Simulation summary

- ordered AlP0.5Sb0.5 in P-4m2: PBEsol on HSE06 bands+SOC 300 K electron mobility averaged over x, y and z 753.0 cm²/(V s), in-plane (basal) electron mobility at room temperature 689.4 cm²/(V s), c-axis electron mobility at room temperature 880.1 cm²/(V s), average in-plane electron mobility at room temperature (strain plane) 784.7 cm²/(V s), cross-plane electron mobility (normal to the strained plane, 300 K) 689.4 cm²/(V s), hole mobility at room temperature averaged over x, y and z 690.4 cm²/(V s)
- KNaPH in P3m1: PBEsol on HSE06 bands+SOC 300 K electron mobility averaged over x, y and z 60.33 cm²/(V s), in-plane (basal) electron mobility at room temperature 75.36 cm²/(V s), c-axis electron mobility at room temperature 30.26 cm²/(V s)
- GeSi2 in P-3m1, +0.5% biaxial strain in the (0001) plane: PBEsol on HSE06 bands+SOC (remark: doubtful) 300 K electron mobility averaged over x, y and z 1236 cm²/(V s), average in-plane electron mobility at room temperature (strain plane) 1287 cm²/(V s), cross-plane electron mobility (normal to the strained plane, 300 K) 1133 cm²/(V s), hole mobility at room temperature averaged over x, y and z 1467 cm²/(V s), ⟨μh⟩ in the strained plane (300 K) 914.1 cm²/(V s), hole mobility μh normal to the plane of strain at room temperature 2572 cm²/(V s)
- α-SnS in Pnma: PBEsol on HSE06 bands+SOC 300 K electron mobility averaged over x, y and z 210.7 cm²/(V s), average in-plane electron mobility at room temperature (strain plane) 206.6 cm²/(V s), cross-plane electron mobility (normal to the strained plane, 300 K) 218.9 cm²/(V s), ⟨μh⟩ in the strained plane (300 K) 29.31 cm²/(V s) [lab value: electron mobility 92 cm²/(V s) (single crystal, 1.7e+18 carriers per cm³, 298 K, n-type, S-deficient SnS1-x (Sn:S about 1:0.96)), hole mobility 90 cm²/(V s) (single crystal, 1e+18 carriers per cm³, 300 K, p-type)]
- BeZnS2 in P-4m2, -3% biaxial strain in the (001) plane: PBEsol on HSE06 bands+SOC 300 K electron mobility averaged over x, y and z 163.3 cm²/(V s), average in-plane electron mobility at room temperature (strain plane) 131.1 cm²/(V s), cross-plane electron mobility (normal to the strained plane, 300 K) 227.6 cm²/(V s), hole mobility at room temperature averaged over x, y and z 87.18 cm²/(V s), ⟨μh⟩ in the strained plane (300 K) 85.43 cm²/(V s), hole mobility μh normal to the plane of strain at room temperature 90.69 cm²/(V s)
- ordered Ge0.25Si0.75 in Pmma, +2% uniaxial strain along [100]: PBEsol on HSE06 bands+SOC (remark: doubtful) 300 K electron mobility averaged over x, y and z 662.2 cm²/(V s), longitudinal electron mobility (parallel to stress, 300 K) 1347 cm²/(V s), electron mobility μe at room temperature averaged over directions normal to the stress axis 320.0 cm²/(V s), hole mobility at room temperature averaged over x, y and z 1699 cm²/(V s), hole mobility along the stress direction at room temperature 1101 cm²/(V s), mean hole mobility transverse to the applied stress at room temperature 1998 cm²/(V s)
- PbCaS2 in R-3m: PBEsol on HSE06 bands+SOC 300 K electron mobility averaged over x, y and z 91.58 cm²/(V s), in-plane (basal) electron mobility at room temperature 105.3 cm²/(V s), c-axis electron mobility at room temperature 64.10 cm²/(V s), hole mobility at room temperature averaged over x, y and z 84.39 cm²/(V s), hole mobility perpendicular to the c axis at room temperature 77.80 cm²/(V s), mobility of holes in the c direction at room temperature 97.57 cm²/(V s)
- ZnAlSbS in R3m: PBEsol on HSE06 bands+SOC (remark: doubtful) 300 K electron mobility averaged over x, y and z 371.0 cm²/(V s), in-plane (basal) electron mobility at room temperature 312.4 cm²/(V s), c-axis electron mobility at room temperature 488.2 cm²/(V s), hole mobility at room temperature averaged over x, y and z 181.0 cm²/(V s), hole mobility perpendicular to the c axis at room temperature 243.8 cm²/(V s), mobility of holes in the c direction at room temperature 55.35 cm²/(V s)
- GaAl2N3 in P-3m1, at 4 GPa: PBEsol on HSE06 bands+SOC 300 K electron mobility averaged over x, y and z 543.5 cm²/(V s), in-plane (basal) electron mobility at room temperature 527.8 cm²/(V s), c-axis electron mobility at room temperature 575.0 cm²/(V s), hole mobility at room temperature averaged over x, y and z 34.04 cm²/(V s), hole mobility perpendicular to the c axis at room temperature 35.25 cm²/(V s), mobility of holes in the c direction at room temperature 31.61 cm²/(V s)
- KLiTe in P-6m2: PBEsol on HSE06 bands+SOC 300 K electron mobility averaged over x, y and z 84.99 cm²/(V s), in-plane (basal) electron mobility at room temperature 79.34 cm²/(V s), c-axis electron mobility at room temperature 96.28 cm²/(V s)
- wurtzite beryllium oxide, +1% uniaxial strain along [11-20]: PBEsol on HSE06 bands+SOC 300 K electron mobility averaged over x, y and z 460.8 cm²/(V s), longitudinal electron mobility (parallel to stress, 300 K) 462.4 cm²/(V s), electron mobility μe at room temperature averaged over directions normal to the stress axis 460.0 cm²/(V s)
- BTe in R-3m: PBEsol on HSE06 bands+SOC 300 K electron mobility averaged over x, y and z 475.8 cm²/(V s), in-plane (basal) electron mobility at room temperature 618.3 cm²/(V s), hole mobility perpendicular to the c axis at room temperature 573.4 cm²/(V s)
- ScInCO in P6_3mc: PBEsol on HSE06 bands+SOC 300 K electron mobility averaged over x, y and z 262.7 cm²/(V s), in-plane (basal) electron mobility at room temperature 186.5 cm²/(V s), c-axis electron mobility at room temperature 415.1 cm²/(V s), hole mobility at room temperature averaged over x, y and z 65.65 cm²/(V s), hole mobility perpendicular to the c axis at room temperature 83.72 cm²/(V s), mobility of holes in the c direction at room temperature 29.52 cm²/(V s)
- gallium(II) sulfide (GaS) in R3m: PBEsol on HSE06 bands+SOC 300 K electron mobility averaged over x, y and z 92.50 cm²/(V s), in-plane (basal) electron mobility at room temperature 96.65 cm²/(V s), c-axis electron mobility at room temperature 84.20 cm²/(V s), hole mobility at room temperature averaged over x, y and z 66.66 cm²/(V s), hole mobility perpendicular to the c axis at room temperature 20.93 cm²/(V s), mobility of holes in the c direction at room temperature 158.1 cm²/(V s) [lab value: GaS (P63/mmc): electron mobility 12 cm²/(V s) (Hall mobility), electron mobility 25 cm²/(V s) (single crystal, 298 K, Hall mobility, n-type, under illumination, photo-Hall effect), hole mobility 5 cm²/(V s) (single crystal, 298 K, Hall mobility, p-type, under illumination, photo-Hall effect), hole mobility 80 cm²/(V s) (295 K)]
- 2H-tungsten disulfide in P6_3/mmc, +1.2% shear strain between [0001] and [11-20]: PBEsol on HSE06 bands+SOC 300 K electron mobility averaged over x, y and z 217.2 cm²/(V s), hole mobility at room temperature averaged over x, y and z 896.5 cm²/(V s)
- NaLi3S2 in P-4m2: PBEsol on HSE06 bands+SOC 300 K electron mobility averaged over x, y and z 48.21 cm²/(V s), in-plane (basal) electron mobility at room temperature 51.57 cm²/(V s), c-axis electron mobility at room temperature 41.49 cm²/(V s)